Simulation summary

When ScTi4N4 in I4/m is calculated with r2SCAN, the energy of formation is -1.83 eV/atom.
When Rb2Ba3Mo3Re2O20 in I41/a is calculated with r2SCAN, the shear modulus is 19 GPa and the Young's modulus is 50 GPa.
We ran HSE06 on BN in R3m and found that its computed least direct gap is 9.25 eV, its density is 3.54 g/cm³ and its energy above competing phases is 50 meV/atom. Measurements on BN (c-BN, diamond-like, F-43m) find a density of 3.43 g/cm³. Measurements on BN (hexagonal (h-BN), P63/mmc) find a smallest direct gap of 6.4 eV (film, 300 K, photocurrent spectroscopy).
When BaMg4Ga in Pmma is calculated with r2SCAN, the density is 3.08 g/cm³, the energy above competing phases is 37 meV/atom, the cohesive energy is 2.12 eV/atom and the states at Fermi level is 0.37 per eV per atom.